crystal	space group	system	theory	formation energy [eV per atom]	measured
HfSeTe	P3m1	-	PBE+D3(BJ)	-1.07	-
α-NaHg	-	-	PET-OMat-S (machine-learned potential)	-0.26	formation enthalpy -46.02 kJ/mol (291 K, thermochemical data quoted from Bichowsky and Rossini)
SnZnSe₂	R3m	sheet, thickness 1 layer	r2SCAN+D3(BJ)	-0.43	-
A-type Y2O3	P-3m1	-	BLYP	-3.74	Y2O3 (C): formation enthalpy -1905.3 kJ/mol (298 K)